Calculated properties

| Compound | Symmetry | Case | Functional | Remark | Result | experimental value |
|---|---|---|---|---|---|---|
| α-tin(II) oxide | - | substitutional nitrogen on the oxygen site, 25% N-doped | r²SCAN+D3(BJ) | - | average DOS within approximately ±0.4 eV of the Fermi level 0.176 states/eV per atom | - |
| Li₆VCl₈ | No. 225 | - | rSCAN | - | magnetic moment 0.20 μB per atom | - |
| CoAlO₃ | No. 148 | - | PBE+U | - | calculated minimum vertical band gap 2.635 eV | - |
| K₅Ba₂Sb₃ | No. 139 | (100) surface plane, 5.8 Å slab | PBEsol | - | calculated minimum vertical band gap 0.704 eV | - |
| WTiO₄ | No. 119 | (100) surface plane, 5.8 Å slab | WC | - | average DOS within approximately ±0.2 eV of the Fermi level 0.395 states/eV per atom | - |
| HfGeSi₄N₈ | No. 6 | - | MACE-MPA-0+D3(BJ) (machine-learned potential) | doubtful: the cell is unstable against strain in DFT | compression modulus 199 GPa | - |
| ordered In₀.₇₅Ga₀.₂₅Se | No. 11 | - | PET-OMat-S+D3(BJ) (machine-learned potential) | without LO-TO splitting | highest-frequency Γ mode without LO–TO splitting 251 cm^-1 | - |
| TiMo₂ | No. 69 | - | PBE | - | cell parameter a 3.150 Å; unit-cell edge length b 4.569 Å; cell length c 13.26 Å; calculated density 8.347 g cm⁻³; mean distance to the closest neighbouring atom 2.694 Å; shortest interatomic distance 2.675 Å | - |
| rutile vanadium(IV) oxide | No. 136 | - | r2SCAN | - | average DOS within approximately ±0.2 eV of the Fermi level 0.432 states/eV per atom; spin polarization P close to the Fermi level 100 %; maximum atom-resolved spin moment 0.879 μB | - |
| calcium dihydride (CaH₂) | No. 225 | (110) surface plane, 5.7 Å slab | WC | doubtful: it includes the strain energy of another functional's geometry | surface energy γ 0.65 J/m^2 | - |
| Ce₂BiO₂ | No. 139 | - | PBEsol | - | V/N 20.2 Å³ per atom | volume = 22.35 Å³/atom (diffraction) |
| AuInSn₂ | No. 123 | - | r2SCAN | - | average DOS within approximately ±0.2 eV of the Fermi level 0.361 states/eV per atom | - |
| InAl2AsSb2 | I-4m2 | neutral As vacancy, 30-atom cell | WC | - | calculated largest energy gap near the Fermi level 0.287 eV; calculated highest occupied to lowest unoccupied eigenvalue gap 0.000 eV | - |
| Ga2SeS | R3m | sheet, 2 layers | PBE+D3(BJ) | doubtful | IP 5.95 eV | - |
| ZrSSe | P63mc | neutral Se-on-Zr antisite, 24-atom cell | PBE+D3(BJ) | - | average DOS within approximately ±0.4 eV of the Fermi level 0.225 states/eV per atom | - |
| InGaSc2N4 | P3m1 | Se substituting for N (next to 3 In and 1 Sc), 1 in 16 | r2SCAN | - | cell parameter a 3.505 Å; cell length c 10.98 Å; mean distance between the dopant and its 4 nearest neighbours 2.554 Å; relative change in volume per atom 4.920 % | - |
| c-boron monophosphide | - | (110) surface plane, 9.5 Å slab | SCAN | - | electron affinity 5.08 eV | - |
| MgPbSeTe | No. 160 | (112̄0) surface plane, 8.5 Å slab | PBE | - | calculated minimum vertical band gap 1.782 eV | - |
| TaRu₃ | No. 221 | - | PBE | - | cell parameter a 3.896 Å | - |
| ordered PbTe₀.₅Se₀.₅ | No. 123 | - | PET-OMAD-S (machine-learned potential) | - | V/N 31.1 Å³ per atom | - |
| MgTaNbO₆ | No. 102 | neutral vacancy on the oxygen sublattice (site 2 of 3), 36-atom simulation cell | r2SCAN | - | average outward relaxation of the first-neighbor shell around the defect 0.150 Å; largest host-atom relaxation distance 0.183 Å | - |
| NbV₅Sn₂ | No. 115 | - | LDA | doubtful: it includes the strain energy of another functional's geometry | enthalpy of mixing ΔH_mix from the Pm3̄n end members V₃Sn and Nb₃Sn 22.65 meV/atom | - |
| Ga₂BAl₃N₆ | No. 157 | - | PBE | - | harmonic average of the effective mass of holes over crystal directions 0.580 m₀; enthalpy of mixing ΔH_mix from the P3m1 end members GaAlN₂ and BAlN₂ -40.71 meV/atom | - |
| LaZn2 | Imma | (110) surface, 3.9 Å film | PBEsol | - | average DOS within approximately ±0.2 eV of the Fermi level 1.305 states/eV per atom | - |
| PtGe2 | Pnnm | (010) surface, 15.5 Å film | revPBE | - | electron work function 4.33 eV | - |
| ordered MgAl₀.₅In₀.₅ | No. 10 | neutral aluminum self-interstitial, 32-atom simulation cell | PBE | - | average DOS within approximately ±0.4 eV of the Fermi level 0.393 states/eV per atom | - |
| ordered Sn₀.₃₇₅Si₀.₆₂₅ | No. 215 | - | HSE06 | - | calculated largest energy gap near the Fermi level 1.016 eV; calculated highest occupied to lowest unoccupied eigenvalue gap 1.016 eV | - |
| zinc-blende AlAs | F-43m | (110) surface, 10.1 Å film | PBE | - | IP 5.32 eV | AlAs (F-43m): ionisation energy = 6 eV |
| W2S3Se | Pmc21 | sheet, 2 layers | PBE+D3(BJ) | - | cleavage energy Ecl 0.59 J/m^2 | - |
| Ge₂SiN₄ | No. 11 | (010) surface plane, 6.1 Å slab | HSE06@PBE | - | calculated minimum vertical band gap 2.504 eV | - |
| α-cristobalite silicon(IV) oxide | - | (001) surface plane, 8.5 Å slab | LDA | - | mean distance to the closest neighbouring atom 1.581 Å; slab thickness d between the centres of the outermost atoms 7.341 Å; shortest interatomic distance 1.512 Å | - |
| Cd₂HgS₃ | No. 119 | - | PBE | - | calculated largest energy gap near the Fermi level 0.515 eV; calculated highest occupied to lowest unoccupied eigenvalue gap 0.515 eV | - |